Computed values

beta-As2Te3 (R-3m, no. 166), Pt on the Te site (3-fold site), 1 in 21 by M06 => computed largest Eg near the Fermi energy 1.082 eV, computed HOMO-LUMO gap 1.082 eV; vs lab value: undoped As2Te3 (amorphous): optical gap = 0.83 eV (298 K, Tauc gap)
In4Al3Sb7 (Cm, no. 8) by SCAN+rVV10 => computed largest Eg near the Fermi energy 0.258 eV, computed HOMO-LUMO gap 0.258 eV
Na2ZrGe2SO6 (P1), close pair by HSE06 => computed largest Eg near the Fermi energy 4.595 eV, computed HOMO-LUMO gap 4.595 eV
4H-SnS2 (P63mc), Pd substituting for Sn, 1 in 8 by ωB97X => computed largest Eg near the Fermi energy 6.010 eV, computed HOMO-LUMO gap 6.010 eV; vs lab value: undoped SnS2 (4-layer polytype, P63mc): band gap = 2.22 eV (optical absorption)
orthorhombic Cd2SnO4 by r2SCAN+D3(BJ)-ATM => computed largest Eg near the Fermi energy 1.159 eV, computed HOMO-LUMO gap 1.159 eV
BaCaZnS3 (Cmcm, no. 63), neutral missing Zn atom, 36-atom cell by HSE06 => computed largest Eg near the Fermi energy 2.014 eV, cell spin magnetic moment 2 Bohr magnetons, maximum local spin moment 0.363 Bohr magnetons
Cd3ZnSe4 (P-43m, no. 215), neutral Zn-on-Cd antisite defect, 32-atom cell by DD-RSH-CAM => computed largest Eg near the Fermi energy 1.782 eV, computed HOMO-LUMO gap 1.782 eV
Sn3GeSi8 (P3m1, no. 156) by HSE06 => computed largest Eg near the Fermi energy 0.482 eV, computed HOMO-LUMO gap 0.482 eV
hexagonal perovskite BaNiO3, Cr on the Ni site, 1 in 6 by r2SCAN => computed largest Eg near the Fermi energy 0.700 eV, computed HOMO-LUMO gap 0.700 eV
Mg3Zn3S4Te2 (P3m1), neutral Mg vacancy (site 3 of 3), 36-atom cell by PBEsol (remark: doubtful) => computed largest Eg near the Fermi energy 0.231 eV
SnSb2Te4 (R-3m, no. 166), Nb on the Sn site, 1 in 4 by HISS => computed largest Eg near the Fermi energy 0.461 eV, computed HOMO-LUMO gap 0.461 eV, cell spin magnetic moment 3 Bohr magnetons, maximum local spin moment 2.240 Bohr magnetons
Cd7Se2Te5 (R3m, no. 160), Hg on the Cd site (site 4 of 7), 1 in 21 by HSE06 => computed largest Eg near the Fermi energy 0.956 eV, computed HOMO-LUMO gap 0.956 eV; vs lab value: Cd7Se2Te5 (alloy, F-43m): band gap = 1.39 eV (film, 295 K, band-edge)
Cs3KS2 (P-4m2, no. 115), neutral missing Cs atom (site 1 of 3), 24-atom cell by r2SCAN+rVV10 => computed largest Eg near the Fermi energy 2.186 eV, computed HOMO-LUMO gap 0.000 eV
CsSrBi (P4/nmm, no. 129), In on the Sr site, 1 in 8 by HSE06 (remark: doubtful) => computed largest Eg near the Fermi energy 0.482 eV, cell spin magnetic moment 1 Bohr magnetons
CsRbSb2S4 (C2, no. 5) by DD-r2SCANH => computed largest Eg near the Fermi energy 3.299 eV, computed HOMO-LUMO gap 3.299 eV
MoSSe, 2D sheet by LDA => computed largest Eg near the Fermi energy 1.496 eV, computed HOMO-LUMO gap 1.496 eV
ZnN2H4Te (P21, no. 4) by r2SCAN+rVV10 => computed largest Eg near the Fermi energy 2.820 eV, computed HOMO-LUMO gap 2.820 eV
LiLa2FeO6 (R-3) by CAM-B3LYP (remark: not the ground state) => computed largest Eg near the Fermi energy 5.513 eV, computed HOMO-LUMO gap 5.513 eV, maximum local spin moment 2.695 Bohr magnetons
YbOBr (P4/nmm, no. 129), Cl on the Br site, 1 in 8 by mTASK (remark: doubtful; 4f levels left out) => computed largest Eg near the Fermi energy 6.861 eV
CsLaCdTe3 (Cmcm, no. 63) by optB88-vdW => computed largest Eg near the Fermi energy 1.707 eV, computed HOMO-LUMO gap 1.707 eV
alpha-AgGaO2 (R-3m, no. 166) by HSE06 => computed largest Eg near the Fermi energy 2.035 eV, computed HOMO-LUMO gap 2.035 eV; vs lab value: band gap = 2.5 eV (3-layer polytype, powder, diffuse reflectance)
YCuS2 (Pnma, no. 62), As on the S site (4-fold site), 1 in 16 by DD-PBE0 => computed largest Eg near the Fermi energy 1.585 eV, computed HOMO-LUMO gap 0.000 eV
Na2ZrGe2O7 (P-1, no. 2), N on the O site (site 4 of 7), 1 in 14 by evGW0@r2SCAN => computed largest Eg near the Fermi energy 3.810 eV, computed HOMO-LUMO gap 3.810 eV
Sr4GeTeI2 (P2/m) by LDA => computed largest Eg near the Fermi energy 0.375 eV, computed HOMO-LUMO gap 0.375 eV